When BiCuOSe [P4/nmm, tetragonal] is calculated with HSE06, corrected for spin-orbit coupling, the formation energy is -0.6 eV/atom.

When Pd(IO3)2 [Pbca] is calculated with r²SCAN, the formation energy is -0.3 eV/atom.

When Ba2B6O9(OH)4 [P2_1, monoclinic] is calculated with rVV10, the formation energy is -2.4 eV/atom.

We ran r2SCAN0 on NdScO3 [Pnma, orthorhombic] and found that its formation energy is -3.9 eV/atom.

We ran HSE06 on rock-salt CoO [Fm-3m, cubic] and found that its formation energy is -1.5 eV/atom. When it is measured, the formation enthalpy is -237.9 kJ/mol.

We ran revPBE on Heusler Ni2HfGa and found that its formation energy is -0.5 eV/atom.

When chalcopyrite MnGeAs2 is calculated with BEEF-vdW, the formation energy is -0.1 eV/atom.

When ferroelectric LiNbO3 [R3c, rhombohedral] is calculated with MS2, the formation energy is -2.6 eV/atom. When LiNbO3 (R3c) is measured, the formation enthalpy is -1342 kJ/mol (rhombohedral, powder, 298 K, oxide melt solution calorimetry with thermochemical cycle).

We ran PET-MAD (a learned potential that was trained on r2SCAN), at its own relaxed structure and not DFT's on SnF4 [I4/mmm, tetragonal] and found that its formation energy is -2.6 eV/atom. Experimentally, SnF4 (I4/mmm) has a formation enthalpy of -2.463 eV/atom (298.15 K).

When Pt2B [P6_3/mmc, hexagonal] is calculated with r2SCAN+D4, the formation energy is -0.2 eV/atom.

We ran vdW-DF-cx on WCl4 [C2/m, monoclinic] and found that its formation energy is -1.0 eV/atom. In experiments on it, the formation enthalpy is -443.1 kJ/mol (298 K).

We ran PET-OMat (a learned potential that was trained on PBE), at its own relaxed structure and not DFT's on C49 ZrSi2 and found that its formation energy is -0.6 eV/atom. As measured, it has a formation enthalpy of -162 kJ/mol.

We ran rVV10 on L12 PtCu3 and found that its formation energy is -0.1 eV/atom. As measured, it has a formation enthalpy of -43.19 kJ/mol (powder, direct synthesis calorimetry).

We ran SCAN on Mn3Si [Fm-3m] and found that its formation energy is -0.2 eV/atom. Experiment gives Mn3Si (Fm-3m) a formation enthalpy of -137 kJ/mol (298 K).

We ran MS2 on Rb2CO3 [P21/c] and found that its formation energy is -1.8 eV/atom. When it is measured, the formation enthalpy is -1136 kJ/mol (298 K).

We ran optB86b-vdW on NbBr5 [P-1, triclinic] and found that its formation energy is -0.9 eV/atom. Experimentally, NbBr5 (phase not stated) has a formation enthalpy of -131.53 kcal/mol (298 K).